First-principles data

Crystal, Space group, Case, Theory, Remark, Result, lab value
B₂BeCr₂Si, Amm2, -, linear response in r²SCAN, -, electron-phonon coupling constant λ 0.15, -
(001)-oriented HfNb₃S₈ surface, P2/m, -, r²SCAN+rVV10, -, specific surface energy 0.19 J m-2, -
Bi2SeS2, R3m, -, "AMSET without the carriers' screening of phonons (r²SCAN's bands fitted to HSE06's, with spin-orbit coupling)", -, "AMSET hole drift mobility at T = 900 K 8 cm²/(V s); peak thermoelectric power factor (PF) for holes calculated with AMSET at 900 K 11.9 μW/(cm K²); thermoelectric power from AMSET for 10¹⁹ holes/cm³ at 900 K 240 μV K⁻¹; ZT_max (p-type, T = 900 K, κ_ph assumed) 0.64; hole mobility μ_h at 900 K along the second-highest-mobility axis (AMSET) 10 cm²/(V s); Fröhlich scattering rate for holes in the pristine material at 900 K 289.3 per ps", -
Cu₄MnSn, F-43m, -, r²SCAN, -, B_0 126 GPa, -
NaCoGeO4, P21/m, -, HSE06, -, calculated bandgap 4.49 eV, -
HfMoS₂Te₂, P-3m1, "temperature: 300, bands: hse06", "Boltzmann transport with scattering in proportion to the density of states (r²SCAN's bands fitted to HSE06's, with spin-orbit coupling)", -, thermopower of the undoped material at 300 K with DOS-proportional scattering -62 μV K⁻¹, -
NaYB8, Cmmm, spin-orbit: if heavy, r²SCAN, -, "r2SCAN resistivity of a square wire of width 8 nm at 300 K, including any spin-orbit correction 40.9 micro-ohm cm", -
GeIrReSi₂, Pbcn, -, r²SCAN, -, B_0 223 GPa, -
Al₄C₄MgSr, P2/m, "wavelength: 405, thickness: 400, diameter: 20, bias: 0.8, gap: HSE06, bands: semilocal, shift: 0.15", AMSET (on r²SCAN's bands), with an input set by hand, μ_e in the photodiode 87.9 cm²/(V s); hole mobility in the photodiode 23.6 cm²/(V s), -
Mo₂S₃Se, P3m1, -, "PBEsol, with HSE06's band energies", -, weighted hole mobility μ(m*_DOS/m_e)^(3/2) 190 cm²/(V s); basal-plane hole mobility 410 cm²/(V s), -
MgO₄W, P-1, -, r²SCAN+U, -, shear elastic modulus 51 GPa; Young's modulus of elasticity 135 GPa, -
FeNbSb half-Heusler, -, -, strained cells' stresses (r²SCAN), -, input longitudinal modulus for the AMSET calculation 298 GPa, -
Li₂S₃Si, Cmc2₁, -, r²SCAN, -, ρ 1.95 g/cc; energy relative to competing phases -9 meV atom⁻¹; cohesion energy 3.99 eV atom⁻¹, "density 1.97 g/cm³ (equilibrium orthorhombic, calculated from lattice parameters)"
BeSi3B21As3, P1, -, r²SCAN+rVV10, -, shear elastic modulus 156 GPa; Young's modulus of elasticity 358 GPa, -
TlPbBi2NiNb3O13, P1, -, HSE06, -, calculated bandgap 2.02 eV, -
Cs₃H₄I₄Rb₅S₄, R3m, -, r²SCAN+rVV10, -, mean atomic volume 36.6 Å³/atom, -
HfGeO4, I41/a, temperature: 300, r²SCAN, -, "maximum directional lattice thermal conductivity at 300 K from the Boltzmann transport equation with r2SCAN 13.77 W m⁻¹ K⁻¹; direction-averaged phonon thermal conductivity of the isotopically pure crystal at 300 K from the Boltzmann transport equation with r2SCAN 12.51 W m⁻¹ K⁻¹; 4ph scattering rate Γ_4ph normalised by the total rate for heat-carrying modes at 300 K (BTE with r2SCAN force constants) 2.0 %; phonon mean free path at 50% cumulative lattice thermal conductivity at 300 K (BTE, r2SCAN) 57.3 nm; a-axis lattice thermal conductivity at 300 K (r2SCAN, phonon BTE) 13.77 W m⁻¹ K⁻¹; BTE-calculated b-direction phonon thermal conductivity κ_ph at 300 K in r2SCAN 13.77 W m⁻¹ K⁻¹", -
BiTe₃Y, Fddd, -, HSE06, -, mean atomic volume 36.6 Å³/atom, -
WFeGe, F-43m, -, r²SCAN, -, heat of formation 0.04 eV atom⁻¹, -
PaAu2Sn, Fm-3m, (110) surface, PBEsol, -, specific surface energy 1.08 J m-2, -
O₃PbSn, R3c, -, HSE06, -, calculated smallest direct gap 3.77 eV, "O3PbSn (Fd-3m): band gap 2.8 eV (powder, UV-vis diffuse reflectance)"
CsNO₂₆SbTaW₆, R3, element: O, "r²SCAN+U, with a core hole and no reference", -, mean O 1s BE from core-hole r2SCAN+U calculations 528.47 eV, -
CaF2-type CoSi₂, -, -, r²SCAN, -, "rms electron velocity at the Fermi level 7.98 10⁵ m/s; plasma energy along the a direction 6.54 eV; unscreened plasma frequency along b 6.54 eV; ω_p,c 6.54 eV", -
wurtzite InSb, P6₃mc, -, "HSE06, on the structure from r²SCAN+rVV10", -, ε_∞ (HSE06) 13.21, "InSb (cubic, F-43m): electronic permittivity 15.7"
HfO₆Si₂, C2/c, -, r²SCAN, -, "a-axis lattice thermal conductivity at 300 K (r2SCAN, phonon BTE) 9.17 W m⁻¹ K⁻¹; BTE-calculated b-direction phonon thermal conductivity κ_ph at 300 K in r2SCAN 9.34 W m⁻¹ K⁻¹; c-axis lattice thermal conductivity at 300 K from the Boltzmann transport equation with r2SCAN 13.51 W m⁻¹ K⁻¹; phonon mean free path at 50% cumulative lattice thermal conductivity at 300 K (BTE, r2SCAN) 43.7 nm; direction-averaged phonon thermal conductivity of the isotopically pure crystal at 300 K from the Boltzmann transport equation with r2SCAN 10.48 W m⁻¹ K⁻¹; 4ph scattering rate Γ_4ph normalised by the total rate for heat-carrying modes at 300 K (BTE with r2SCAN force constants) 14.0 %", -
Fe6GaSi, R-3m, -, r²SCAN, -, magnetization M 1.80 Bohr magnetons per atom, -
(10-1)-oriented AuO₄PdZn₂ surface, P2/m, -, r²SCAN, may be polar, specific surface energy 0.78 J m-2, -
BeDy₃S₇Zr, P6₃, -, r²SCAN+rVV10, 4f moments left out, magnetization M 0.00 Bohr magnetons per atom, -
O₃SbSc, R-3, -, HSE06, -, magnetization M 0.00 Bohr magnetons per atom, -
Fe3Ni, Fm-3m, (111) surface, r²SCAN, -, specific surface energy 2.59 J m-2, -
Al₃Mn₄Si₅, C2, -, r²SCAN, -, mean atomic volume 11.9 Å³/atom, -
Al₂Fe₃Si₃, P-1, -, r²SCAN, -, mean atomic volume 12.0 Å³/atom, "volume 12.54 Å³/atom (293 K, diffraction)"